First-principles data

- rhombohedral Hf₂Ta₃C₅ (space group No. 166): SevenNet-l3i5 (machine-learned potential) formation enthalpy -0.82 eV/atom
- cubic NiAs (space group No. 216): PBE formation enthalpy 0.04 eV/atom [experiment: NiAs (hexagonal, P63/mmc): formation enthalpy -72 kJ/mol (298 K)]
- SnSSe, sheet, +1.6% biaxial strain in its plane: PBEsol (remark: without LO-TO splitting) top zone-centre optical mode 316 1/cm
- Cu5CoSn2 (space group Pmm2), at 10 GPa: r²SCAN volume 12.8 Å³ per atom
- rhombohedral Nb₂Zr₃N₅ (space group No. 166), using the Hf₂Zr₃N₅ cell parameters: PBE mean NN distance 2.280 Å, ⟨d⟩ from the Nb site to its 6 NNs 2.256 Å
- tetragonal ordered Sc₀.₅Al₀.₅N (space group No. 123), +0.8% isotropic strain within the (110) plane: WC harmonic average of the effective mass of holes over crystal directions 0.276 mₑ
- tetragonal ordered Na₀.₈Li₀.₂F (space group No. 139): r²SCAN formation enthalpy -2.96 eV/atom
- monoclinic ZnV₂O₆ (space group No. 5), +0.75% isotropic strain within the (001) plane: r²SCAN calculated VBM–CBM gap 2.84 eV [experiment: unstrained ZnV2O6 (C2/m): band gap 2.09 eV (powder, diffuse reflectance)]